DFT results

## Ta$_3$Mn$_3$Ir$_3$Al$_2$Tl in Imm2, No. 44, ε$_{biax}$ = -2.25% in the (001) plane
HSE06 results
calculated E$_{gap}$: 1.0 eV

## CuSiO3 in Pmma, -1% biaxial strain in the (001) plane
r²SCAN+rVV10 results
remark: not the ground state
calculated E$_{gap}$: 1.3 eV
expt.: unstrained CuSiO3 (dehydrated dioptase, R-3): band gap 3.52 eV (powder, 300 K, UV-VIS reflectance)

## BeHgGeSe4 in I-4
SevenNet-0 (machine-learned potential) results
remark: without LO-TO splitting
maximum zone-center phonon frequency (no LO-TO splitting): 471 cm-1

## half-Heusler DyPtSb
MS0 results
density of states N(E) averaged over approximately E$_F$ ± 0.4 eV: 1.476 states/eV per atom
spin polarisation of the electronic states near the Fermi level: -89.65 %
maximum site-projected spin moment: 4.697 μ_B

## Zr$_6$CoSe$_2$ in P-62m, No. 189
PBEsol results
lowest zone-center optical phonon frequency (negative if imaginary): 112.2 cm-1
ρ$_{ph}$(300 K) in the ab plane: 98.35 μΩ cm
phonon contribution to the c-axis resistivity at 300 K: 17.97 μΩ cm
electron-phonon mass enhancement parameter λ: 0.352
average distance an electron travels between collisions at 300 K: 4.610 nm

## TlCdBiCl$_6$ in P312, No. 149
r²SCAN results
enthalpy of formation: -1.3 eV atom⁻¹

## TaNb$_5$S$_6$ in P-31m, No. 162
HSE06 results
calculated E$_{gap}$: 0.0 eV

## ZrTaAlC in P6$_3$mc, No. 186, lattice parameters set to TiTaAlC values
r²SCAN+SOC results
calculated E$_{gap}$: 0.0 eV

## FeGa$_2$S$_4$ in P-42m, No. 111
r²SCAN results
remark: not the ground state
lowest zone-center optical phonon frequency (negative if imaginary): 102.4 cm-1

## LaY$_4$Ag in P4/mmm, No. 123
SevenNet-0 (machine-learned potential) results
lowest zone-center optical phonon frequency (negative if imaginary): 28.16 cm-1

## ordered TaSi$_{0.5}$Ge$_{1.5}$ in Cm, No. 8, lattice parameters set to Mo$_2$SiGe$_3$ values
HSE06 results
calculated E$_{gap}$: 0.0 eV
expt.: unstrained TaSi0.5Ge1.5 (alloy): band gap 0 eV (metallic, no gap)

## Sr$_3$SSe$_2$ in P-3m1, No. 164
r²SCAN results
enthalpy of formation: -2.4 eV atom⁻¹